1. AlN in the NaCl (B1) structure containing 25% chromium on the metal sites, zero stress, one Al₃₆Cr₁₂N₄₈ special quasirandom structure (SQS): DFT (PBEsol) (remark: not checked against measurements; an electronic state is unsure) lattice parameter a 4.072 Å
2. (110)-oriented SrTiO₃/LaAlO₃ perovskite superlattice, 3 and 1 cation planes in turn, stress-free, space group Pmma, pseudocubic axes a ≤ b: DFT (PBEsol) (remark: not checked against measurements; its symmetry isn't settled) lattice parameter a 3.862 Å, cell parameter along the b axis 3.862 Å, c lattice parameter 3.864 Å, formula-unit volume 57.64 Å³, average inter-octahedral bond angle at the shared anions 169.6 degrees, maximum deviation from 90° of the angles between lattice vectors 0.1 degrees
3. Mg and Zr co-doped wurtzite GaN (16.7% and 16.7% of cation sites, respectively), (0001) film, εxx = εyy = +2%, single SQS cell (Ga₃₂Mg₈Zr₈N₄₈): r2SCAN meta-GGA (remark: not checked against measurements) lattice parameter a 3.359 Å, c-axis lattice constant 5.128 Å
4. layered hexagonal (held flat) ZnO with Mg on 16.7% of the cation sites, clamped to the wurtzite phase's (0001) plane at +1% biaxial strain, one quasi-random Zn40Mg8O48 cell: r2SCAN meta-GGA (remark: not checked against measurements) lattice parameter a 3.273 Å, c-axis lattice constant 4.727 Å
5. Li and Nb co-doped wurtzite GaN (8.33% and 8.33% of cation sites, respectively), zero stress, one Ga₄₀Li₄Nb₄N₄₈ special quasirandom structure (SQS): r2SCAN meta-GGA (remark: not checked against measurements) lattice parameter a 3.225 Å, c-axis lattice constant 5.180 Å
6. polar orthorhombic (Pca2_1) ZrO₂, Y on 6.25% of cation sites, compensating O vacancies on 1.56% of O sites, uncompensated O vacancies on 3.12% of O sites, zero stress, one Zr₃₀Y₂O₆₁ special quasirandom structure (SQS): HSE06 hybrid DFT (remark: not checked against measurements) lattice parameter a 5.265 Å, unit-cell edge b 5.068 Å, c-axis lattice constant 5.100 Å
7. polar Pca2₁ phase of Hf₀.₅Zr₀.₅O₂ with 6.25 cat.% Sc and compensating vacancies on 1.56% of O sites, (111) film, εxx = εyy = 0%, single SQS cell (Hf₁₅Zr₁₅Sc₂O₆₃): DFT-LDA (remark: not checked against measurements) lattice parameter a 5.183 Å, unit-cell edge b 4.993 Å, c-axis lattice constant 5.033 Å
8. 6R-CaSi₂: r2SCAN meta-GGA unit-cell parameter a referred to hexagonal axes 3.869 Å, c_hex 30.322 Å
9. CrB-type HfAl in Cmcm: DFT (PBEsol) lattice parameter a 3.2163 Å, unit-cell edge length b 10.7939 Å, c lattice constant 4.262 Å; vs measured: a = 3.253, b = 10.831, c = 4.282 Å (quoted from Edshammar, on the paper's own axes)
10. cubic (B1) Al₀.₆₇Sc₀.₃₃N with 12.5% Zn on the cation sublattice and 4.17% compensating vacancies on the N sublattice, zero stress, one Al₂₆Sc₁₆Zn₆N₄₆ special quasirandom structure (SQS): r²SCAN+rVV10 (remark: not checked against measurements) lattice parameter a 4.252 Å
11. ZrO₂ in the polar orthorhombic phase (space group Pca2_1, No. 29) with uncompensated V_O on 1.56% of O sites, Zr₃₂O₆₃ supercell, -2% biaxial strain in the (111) film plane: DFT-LDA (remark: not checked against measurements) lattice parameter a 5.165 Å, unit-cell edge b 4.981 Å, c-axis lattice constant 4.987 Å
12. sphalerite-type Al₀.₇₅Sc₀.₂₅N with 2.08% Mg occupancy of the cation sites and 2.08% O occupancy of the anion sites, zero stress, one Al₃₅Sc₁₂MgN₄₇O special quasirandom structure (SQS): DFT (PBEsol) (remark: not checked against measurements) lattice parameter a 4.499 Å
13. polar orthorhombic (Pca21) ZrO2 with Si on 6.25% of the cation sites, (001) film at -1% biaxial strain, one quasi-random Zr30Si2O64 cell: r²SCAN+rVV10 (remark: not checked against measurements) lattice parameter a 5.253 Å, unit-cell edge b 4.998 Å, c-axis lattice constant 5.093 Å
14. (111)-oriented SrTiO₃/CaZrO₃ perovskite superlattice, 3 and 1 cation planes in turn, stress-free, space group R3, pseudocubic axes a ≤ b ≤ c: r²SCAN+rVV10 (remark: not checked against measurements) lattice parameter a 3.938 Å, cell parameter along the b axis 3.938 Å, c lattice parameter 3.938 Å, formula-unit volume 61.06 Å³, average inter-octahedral bond angle at the shared anions 162.8 degrees, maximum deviation from 90° of the angles between lattice vectors 0.2 degrees
15. scandium-doped AlN, hexagonal BN-like polymorph with planarity enforced, 25% cation-site doping, epitaxial constraint: wurtzite-phase (0001), biaxial strain +3%, single quasirandom configuration, Al₃₆Sc₁₂N₄₈: r²SCAN+rVV10 (remark: not checked against measurements) lattice parameter a 3.317 Å, c-axis lattice constant 4.334 Å
16. GaN, layered hexagonal, buckling suppressed by constraint, cation-site dopants Zn (8.33%) and Ta (4.17%), zero stress, one Ga₄₂Zn₄Ta₂N₄₈ special quasirandom structure (SQS): r²SCAN+rVV10 (remark: not checked against measurements) lattice parameter a 3.316 Å, c-axis lattice constant 4.724 Å
17. rutile TiO2 with 2 Sc for Ti and 1 O vacancy in 8 formula units, lowest arrangement found, (101) film clamped to the lattice of RuO2, space group P1, the ideal rutile cell's axes: DFT (PBEsol) (remark: not checked against measurements) lattice parameter a 4.622 Å, cell parameter along the b axis 4.469 Å, c lattice parameter 3.071 Å, formula-unit volume 31.63 Å³, maximum deviation from 90° of the angles between lattice vectors 3.5 degrees
18. Ca and Hf co-doped wurtzite GaN (25% and 25% of cation sites, respectively), zero stress, one Ga₂₄Ca₁₂Hf₁₂N₄₈ special quasirandom structure (SQS): DFT (PBEsol) (remark: not checked against measurements) lattice parameter a 3.447 Å, c-axis lattice constant 5.289 Å
19. wurtzite AlN with Zn on 16.7% of the cation sites and Ti on 16.7% of the cation sites, stress-free, one quasi-random Al32Zn8Ti8N48 cell: DFT-LDA (remark: not checked against measurements) lattice parameter a 3.142 Å, c-axis lattice constant 4.985 Å
20. perovskite compound CaHfO₃, biaxially strained (110) film, ε = -2%, Pnma structure, pseudocubic axes apc ≤ bpc: DFT (PBEsol) (remark: not checked against measurements) lattice parameter a 3.984 Å, cell parameter along the b axis 3.984 Å, c lattice parameter 3.895 Å, formula-unit volume 61.76 Å³, average inter-octahedral bond angle at the shared anions 145.1 degrees, maximum deviation from 90° of the angles between lattice vectors 2.5 degrees
21. sphalerite-type GaN with Sb occupying 8.33% of the cation sublattice, zero stress, one Ga₄₄Sb₄N₄₈ special quasirandom structure (SQS): r2SCAN meta-GGA (remark: not checked against measurements) lattice parameter a 4.554 Å
22. gadolinium-doped Al₀.₈₃Sc₀.₁₇N, hexagonal BN-like polymorph with planarity enforced, 8.33% cation-site doping, zero stress, one Al₃₆Sc₈Gd₄N₄₈ special quasirandom structure (SQS): r²SCAN+rVV10 (remark: not checked against measurements) lattice parameter a 3.420 Å, c-axis lattice constant 4.338 Å
23. layered hexagonal (held flat) AlN with O on 6.25% of anion sites and compensating vacancies on 2.08% of cation sites, fully relaxed Al₄₇N₄₅O₃ supercell: r2SCAN meta-GGA (remark: not checked against measurements) lattice parameter a 3.292 Å, c-axis lattice constant 4.128 Å
24. Ruddlesden-Popper phase Sr₃Hf₂O₇, (001) film at 0% biaxial strain, space group Cmc21, the ideal Ruddlesden-Popper cell's axes a ≤ b: DFT-LDA (remark: not checked against measurements) lattice parameter a 4.045 Å, cell parameter along the b axis 4.045 Å, c lattice parameter 20.567 Å, formula-unit volume 168.23 Å³, average inter-octahedral bond angle at the shared anions 157.3 degrees
25. polar Pca2₁ phase of Hf₀.₅Zr₀.₅O₂ with 12.5 cat.% Er and compensating vacancies on 3.12% of O sites, zero stress, one Hf₁₄Zr₁₄Er₄O₆₂ special quasirandom structure (SQS): HSE06 hybrid DFT (remark: not checked against measurements) lattice parameter a 5.262 Å, unit-cell edge b 5.083 Å, c-axis lattice constant 5.130 Å
26. indium-doped AlN, hexagonal BN-like polymorph with planarity enforced, 33.3% cation-site doping, zero stress, one Al₃₂In₁₆N₄₈ special quasirandom structure (SQS): DFT (PBEsol) (remark: not checked against measurements) lattice parameter a 3.433 Å, c-axis lattice constant 4.497 Å
27. sphalerite-type AlN with Er occupying 16.7% of the cation sublattice, zero stress, one Al₄₀Er₈N₄₈ special quasirandom structure (SQS): DFT-LDA (remark: not checked against measurements) lattice parameter a 4.471 Å
28. Zn and Nb co-doped wurtzite GaN (25% and 12.5% of cation sites, respectively), zero stress, one Ga₃₀Zn₁₂Nb₆N₄₈ special quasirandom structure (SQS): r2SCAN meta-GGA (remark: not checked against measurements) lattice parameter a 3.241 Å, c-axis lattice constant 5.230 Å
29. wurtzite GaN alloyed with Gd at 25% of the cation sites, zero stress, one Ga₃₆Gd₁₂N₄₈ special quasirandom structure (SQS): HSE06 hybrid DFT (remark: not checked against measurements) lattice parameter a 3.358 Å, c-axis lattice constant 5.313 Å
30. anatase (TiO₂)_8 containing 7 substitutional Ge at Ti positions, space group P4̄2m, single quasi-random configuration, relaxed stress-free cell, referred to ideal anatase axes with a ≤ b: r²SCAN+rVV10 (remark: not checked against measurements) lattice parameter a 3.708 Å, cell parameter along the b axis 3.708 Å, c lattice parameter 9.132 Å, formula-unit volume 31.39 Å³
31. wurtzite AlN with Zn on 12.5% of the cation sites and Ti on 12.5% of the cation sites, stress-free, one quasi-random Al36Zn6Ti6N48 cell: DFT-LDA (remark: not checked against measurements) lattice parameter a 3.134 Å, c-axis lattice constant 4.961 Å
32. tin phosphide Sn₄P₃ in #166: r2SCAN meta-GGA unit-cell parameter a referred to hexagonal axes 3.986 Å, c_hex 35.589 Å